DFT results

- CdZn3S4 [Cm]: WC volume 20.9 Å³/atom
- NbSiAs [P4/nmm], -1% biaxial strain in the (001) plane: GGA-PBEsol lattice constant a 3.440 Å, lattice constant c 7.919 Å, density 6.944 g/cm³, mean distance to the nearest neighbour 2.579 Å, shortest distance from As to its first shell of neighbours 2.657 Å, longest distance from As to its first shell of neighbours 3.000 Å [experimental value: unstrained NbSiAs (P4/nmm): a = 3.491, c = 7.899 Å]
- zinc-blende BAs, -2.25% uniaxial strain along [110], other dimensions held: optB88-vdW theoretical smallest direct gap 3.074 eV [experimental value: unstrained BAs (F-43m): smallest direct gap = 4.12 eV (298 K, ellipsometry)]
- hexagonal close-packed Y, +1.5% biaxial strain in the (0001) plane: MEAM (force field) energy relative to the unstrained cell 3.840 meV/atom, mean in-plane stress, positive in tension 1.208 GPa
- tetragonal RuPdSi2 [P4/mmm, no. 123]: PET-OMat-S (machine-learned potential) lowest optical phonon at the zone centre (negative if imaginary) 48.78 cm⁻¹
- α-Ta2C [P-3m1], at 3 GPa: GGA-PBEsol lattice constant a 3.084 Å, lattice constant c 4.904 Å, density 15.37 g/cm³, mean distance to the nearest neighbour 2.171 Å, shortest distance from Ta to its first shell of neighbours 2.171 Å, longest distance from Ta to its first shell of neighbours 2.171 Å [experimental value: Ta2C (P-3m1) at ambient pressure: density = 15.1 g/cm³ (298 K); Ta2C (hexagonal, P-3m1) at ambient pressure: a = 3.1, c = 4.93 Å]
- ilmenite-type LiNbO3 [R-3, no. 148]: PET-OMAD-S (machine-learned potential) bulk modulus 84 GPa [experimental value: LiNbO3 (R3c): bulk modulus = 112 GPa]
- tetragonal TiTa2VC4 [P4/mmm, no. 123]: GGA-PBE volume 10.5 Å³/atom
- hexagonal Mo2CSi [P-6m2, no. 187]: PET-OMAD-S (machine-learned potential) lowest optical phonon at the zone centre (negative if imaginary) 198.2 cm⁻¹
- elpasolite Cs2NaBiCl6: r²SCAN formation energy -1.86 eV/atom
- hexagonal KZnSb [P-6m2, no. 187], +4.5% biaxial strain in the (0001) plane: PBE0 theoretical smallest direct gap 1.593 eV
- Rh [Fm-3m], at 10 GPa: GGA-PBEsol density of states within about 0.2 eV of the Fermi level 1.204 states/eV per atom, mean Fermi velocity 6.451 10⁵ m/s, shear modulus (Hill average) 195.0 GPa, Young's modulus (Hill average) 492.7 GPa, elastic constant C11 539.4 GPa, elastic constant C12 251.6 GPa [experimental value: Rh (Fm-3m) at ambient pressure: shear modulus = 149 GPa, Young's modulus = 386 GPa (293 K, 99% purity); Rh (fcc, Fm-3m) at ambient pressure: C11 = 413 GPa (300 K), C12 = 194 GPa (300 K)]